{"formula": "wurtzite aluminium antimonide", "case": "(10-10) surface, 11.3 Å film", "xc": "PBEsol", "conduction band minimum below the vacuum level [eV]": 3.91, "experiment": "AlSb (zincblende, F-43m): electron affinity = 3.65 eV"}
{"formula": "ZnBi", "sg": "Pbca", "case": "(010) surface, 4.1 Å film", "xc": "PBE", "conduction band minimum below the vacuum level [eV]": 3.49}
{"formula": "GeSi5", "sg": "Imm2", "case": "(100) surface, 5.8 Å film, hydrogen-capped", "xc": "r²SCAN", "conduction band minimum below the vacuum level [eV]": 3.26}
{"formula": "cadmium diiodide", "case": "Tl dopant on a Cd site in a sheet, 1 in 12", "xc": "BLYP+D3(BJ)", "conduction band minimum below the vacuum level [eV]": 5.47}
{"formula": "alpha-quartz germanium oxide", "case": "(0001) surface, 5.7 Å film", "xc": "HSEsol", "conduction band minimum below the vacuum level [eV]": 5.55}
{"formula": "Pb6S5Se", "sg": "P-3m1", "case": "(10-10) surface, 3.7 Å film", "xc": "PBEsol", "conduction band minimum below the vacuum level [eV]": 3.68}
{"formula": "Bi4Sb2TeS8", "case": "2D slab", "xc": "PBEsol", "conduction band minimum below the vacuum level [eV]": 5.20}
{"formula": "ordered W0.25Mo0.75S2", "sg": "Cm", "case": "2D slab, 1 layer", "xc": "PBE+D3(BJ)", "conduction band minimum below the vacuum level [eV]": 4.07}
{"formula": "zinc-blende aluminium nitride", "case": "(110) surface, 6.2 Å film", "xc": "HSE06@PBE", "conduction band minimum below the vacuum level [eV]": 2.86, "experiment": "AlN (phase not stated): electron affinity = 1.9 eV (clean surface, approximate)"}
{"formula": "GeSi3", "sg": "R3m", "case": "(11-20) surface, 5.8 Å film, hydrogen-capped", "xc": "PBE", "conduction band minimum below the vacuum level [eV]": 3.27}
{"formula": "GaAlO3", "sg": "Pmn21", "case": "(100) surface, 10.7 Å film", "xc": "PBE", "remark": "doubtful: the cells may differ in a second way, such as a distortion that only some of them made, so their differences needn't come from the stated change", "conduction band minimum below the vacuum level [eV]": 4.33}
{"formula": "alpha-cadmium(II) sulfate", "case": "(100) surface, 9.9 Å film", "xc": "PBE+D3(BJ)", "conduction band minimum below the vacuum level [eV]": 4.64}
{"formula": "NaAgBi2Cl8", "case": "2D slab", "xc": "PBE", "conduction band minimum below the vacuum level [eV]": 4.56}
{"formula": "WSTe", "sg": "Cm", "case": "2D slab, 2 layers", "xc": "LDA", "remark": "doubtful", "conduction band minimum below the vacuum level [eV]": 4.54}
{"formula": "ordered InSe0.5S0.5", "sg": "R3m", "case": "2D slab, 1 layer", "xc": "r2SCAN+D3(BJ)", "remark": "doubtful", "conduction band minimum below the vacuum level [eV]": 4.41}
{"formula": "sodium tellurate(IV)", "sg": "Pma2", "case": "(100) surface, 5.3 Å film", "xc": "PBE", "conduction band minimum below the vacuum level [eV]": 1.34}
{"formula": "Sn2GeSe6", "case": "sheet", "xc": "PBE", "conduction band minimum below the vacuum level [eV]": 5.39}
{"formula": "Sb2Cl3I3", "sg": "P31m", "case": "sheet, 1 layer", "xc": "PBE0@PBE", "remark": "doubtful", "conduction band minimum below the vacuum level [eV]": 3.93}
{"formula": "α-Pb3SO6", "case": "2D slab, 2 layers", "xc": "r²SCAN", "conduction band minimum below the vacuum level [eV]": 3.52}
{"formula": "BSbO4", "sg": "I-4", "case": "(100) surface, 12.0 Å film", "xc": "rSCAN", "conduction band minimum below the vacuum level [eV]": 3.90}
{"formula": "MgCoF4", "sg": "Cmmm", "case": "(010) surface, 6.6 Å film", "xc": "PBE+U", "conduction band minimum below the vacuum level [eV]": 3.49}
{"formula": "boron nitride", "sg": "P-6m2", "case": "2D slab, 2 layers", "xc": "HSE06", "remark": "doubtful", "conduction band minimum below the vacuum level [eV]": 0.86, "experiment": "BN (cubic, F-43m): electron affinity = -0.3 eV"}
{"formula": "tetragonal barium tin tetrafluoride", "case": "2D slab, 2 layers", "xc": "PBE+D3(BJ)", "conduction band minimum below the vacuum level [eV]": 2.20}
{"formula": "GeSe", "case": "sheet", "xc": "PBEsol+SOC", "conduction band minimum below the vacuum level [eV]": 3.53}
{"formula": "LiF", "sg": "Fm-3m", "case": "(110) surface, 12.9 Å film", "xc": "PBE+D3(BJ)", "conduction band minimum below the vacuum level [eV]": 1.09, "experiment": "LiF (Fm-3m): electron affinity = 1 eV (nanostructure, 15 nm nanocrystalline film on Si(001), not epitaxial, (e)"}
{"formula": "Pb3CdS4", "sg": "R-3m", "case": "(11-20) surface, 4.1 Å film", "xc": "HSE06", "conduction band minimum below the vacuum level [eV]": 2.74}
{"formula": "In3NAsSb", "sg": "P3m1", "case": "(11-20) surface, 6.3 Å film", "xc": "PBE", "conduction band minimum below the vacuum level [eV]": 4.49}
{"formula": "Hf3S4Se2", "sg": "C2/m", "case": "2D slab, 2 layers", "xc": "PBE+D3(BJ)", "conduction band minimum below the vacuum level [eV]": 5.12}
{"formula": "In2AlSb2As", "sg": "P3m1", "case": "(11-20) surface, 6.6 Å film", "xc": "HSE03", "conduction band minimum below the vacuum level [eV]": 4.55}
{"formula": "bismuth tellurium iodide", "case": "2D slab, under +0.75% of biaxial strain in its plane", "xc": "r²SCAN", "remark": "doubtful", "conduction band minimum below the vacuum level [eV]": 4.24}
{"formula": "ordered In0.5Ga0.5As", "sg": "P3m1", "case": "(11-20) surface, 6.3 Å film", "xc": "r²SCAN", "conduction band minimum below the vacuum level [eV]": 4.35}
{"formula": "2H-molybdenum(IV) telluride", "sg": "P63/mmc", "case": "2D slab, 1 layer", "xc": "LDA", "conduction band minimum below the vacuum level [eV]": 3.91, "experiment": "MoTe2 (P63/mmc): electron affinity = 4.14 eV (film, 5.6 nm, UPS valence edge combined with the Tauc gap)"}